Calculated properties

Within HSE06, PdPtAgAl [I4/mmm, tetragonal] (with the lattice vectors of PdPtAgGa) is found to have a lowest optical-branch frequency at the BZ center (negative for an imaginary mode) of 82.17 cm^-1. Within r2SCAN, CaCl2-type RuO2 [Pnnm, orthorhombic] is found to have an average DOS within approximately ±0.4 eV of the Fermi level of 0.605 states/eV per atom and a highest Γ-point phonon frequency of the simulation cell of 710.9 cm^-1. Within r2SCAN, ordered CaS0.25Se0.75 [Cmmm, orthorhombic] (-3.6% equibiaxial strain in (001), other strain components zero) is found to have an E_strained − E_unstrained of 29.56 meV per atom and a mean in-plane normal stress in the tension-positive convention of -5.646 GPa. Ca2IrB [R3m] was studied in SevenNet-l3i5 (machine-learned potential), where its lowest optical-branch frequency at the BZ center (negative for an imaginary mode) equals 117.4 cm^-1. Within HISS, Cu2CaGeS2Te2 [Fmm2, orthorhombic] is found to have a calculated electronic band gap of 2.34 eV. Within r2SCAN, PdPtNi2GeSi [P4mm] (-1.6% uniaxial strain along [110]) is found to have a lowest optical-branch frequency at the BZ center (negative for an imaginary mode) of 88.31 cm^-1. NbTiGe2 [P2/m, monoclinic] was studied in PBEsol, where its room-temperature resistivity equals 33.1 μΩ cm. Within PBEsol, Zr6ScGa2O3 [C2/m, monoclinic] is found to have a lowest optical-branch frequency at the BZ center (negative for an imaginary mode) of 88.26 cm^-1. ordered Mg0.2Cd0.2Zn0.6Te [R3m, rhombohedral] was studied in r2SCAN, where its average volume per atom equals 30.9 A^3/atom. Within r2SCAN, HgV2O6 [Amm2, orthorhombic] is found to have an average volume per atom of 17.7 A^3/atom. Measurements on HgV2O6 (Pbca) find a volume of 11.81 Å³/atom (diffraction). ScNiAl2 [Cmcm, orthorhombic] was studied in PBEsol+DMFT, where its largest local d moment surviving at long times in the paramagnet equals 0.034 Bohr magnetons, its maximum instantaneous local moment of a d shell equals 0.972 Bohr magnetons and its quasi-particle mass in units of the bare band mass equals 1.040. ordered GaSb0.5P0.5 [P-4m2, tetragonal] was studied in r2SCAN, where its average lattice thermal conductivity at 300 K equals 28.47 W/mK, its phonon thermal conductivity κph in the plane normal to c at 300 K equals 30.10 W/mK, its lattice contribution to the c-axis thermal conductivity at 300 K equals 25.22 W/mK and its mean κ_lat of the monoisotopic crystal at T = 300 K equals 29.42 W/mK. Within rVV10, ordered Sn0.25Ge0.75Se0.5Te0.5 [R3m, rhombohedral] is found to have a ΔHf of -0.24 eV atom⁻¹. FrAgCu2Se2 [C2/m, monoclinic] (+2% equibiaxial strain in (010), other strain components zero) was studied in DD-PBE0, where its calculated direct gap Eg,dir equals 3.237 eV. Within LDA, AgInSn [Ima2] is found to have a ΔHf of -0.03 eV atom⁻¹. Within PBEsol, ordered Zr0.5Ti0.5CoCuIn [P-4m2, tetragonal] is found to have an average volume per atom of 14.7 A^3/atom.